{"formula": "TlPO4·H2O", "sg": "P-1, no. 2", "xc": "r²SCAN", "volume [Å³/atom]": 10.8}
{"formula": "Mn3CaCs4Cl12", "sg": "Im-3m, no. 229", "xc": "r²SCAN+U+rVV10", "volume [Å³/atom]": 27.4}
{"formula": "VCrMg6O8", "sg": "P4/mmm, no. 123", "xc": "r²SCAN+U", "volume [Å³/atom]": 9.6}
{"formula": "KSb2(PO4)(SO4)2", "sg": "P-1", "xc": "r²SCAN", "volume [Å³/atom]": 14.3}
{"formula": "Zr2Co3", "sg": "Fdd2", "xc": "r²SCAN", "volume [Å³/atom]": 15.2}
{"formula": "SnPd6Mo", "sg": "P4/mmm, no. 123", "xc": "r²SCAN", "volume [Å³/atom]": 15.5}
{"formula": "MnLu2O2Se2", "sg": "P-4m2, no. 115", "xc": "r²SCAN", "volume [Å³/atom]": 18.2}
{"formula": "Zn2RhMg8", "sg": "C2/m, no. 12", "xc": "r²SCAN", "volume [Å³/atom]": 19.1}
{"formula": "KLa2RuO6", "sg": "P21/c", "xc": "r²SCAN", "volume [Å³/atom]": 14.8}
{"formula": "Be17Ru3", "sg": "Im-3, no. 204", "xc": "r²SCAN", "volume [Å³/atom]": 9.0}
{"formula": "AlZn17Sc", "sg": "R3m, no. 160", "xc": "r²SCAN", "volume [Å³/atom]": 15.1}
{"formula": "Cu2Mn3V(PO4)6", "sg": "P1", "xc": "r²SCAN+U", "volume [Å³/atom]": 11.8}
{"formula": "Li2CeO3", "sg": "Cmmm", "xc": "r²SCAN", "volume [Å³/atom]": 12.6}
{"formula": "CrRb2I4", "sg": "I4/mmm, no. 139", "xc": "r²SCAN+U+rVV10", "volume [Å³/atom]": 41.4}
{"formula": "AuSnF6", "sg": "P-1", "xc": "r²SCAN+rVV10", "volume [Å³/atom]": 14.3}
{"formula": "platinum(IV) fluoride (PtF4)", "sg": "P2/c, no. 13", "xc": "r²SCAN+rVV10", "volume [Å³/atom]": 13.3, "experiment": "PtF4 (Fdd2): volume 12.71 Å³/atom (293 K, diffraction)"}
{"formula": "Ag4PdLa", "sg": "F-43m, no. 216", "xc": "r²SCAN", "volume [Å³/atom]": 19.8}
{"formula": "AmCuRaS3", "sg": "Cmcm, no. 63", "xc": "r²SCAN", "volume [Å³/atom]": 24.8}
{"formula": "Pb3KCs4F12", "sg": "Im-3m, no. 229", "xc": "r²SCAN", "volume [Å³/atom]": 21.9}
{"formula": "C13H12HgN8", "sg": "P-1, no. 2", "xc": "r²SCAN+rVV10", "volume [Å³/atom]": 10.1}
{"formula": "In3MgSc2", "sg": "Cmmm, no. 65", "xc": "r²SCAN", "volume [Å³/atom]": 22.2}
{"formula": "Hf2AsSe6", "sg": "C2/m, no. 12", "xc": "r²SCAN+rVV10", "volume [Å³/atom]": 25.2}
{"formula": "C10H14N8NiO2", "sg": "C2/m, no. 12", "xc": "r²SCAN+rVV10", "volume [Å³/atom]": 10.0, "experiment": "volume 10.42 Å³/atom (193 K, diffraction)"}
{"formula": "Fe3Zr3N", "sg": "Fd-3m, no. 227", "xc": "r²SCAN", "volume [Å³/atom]": 15.0}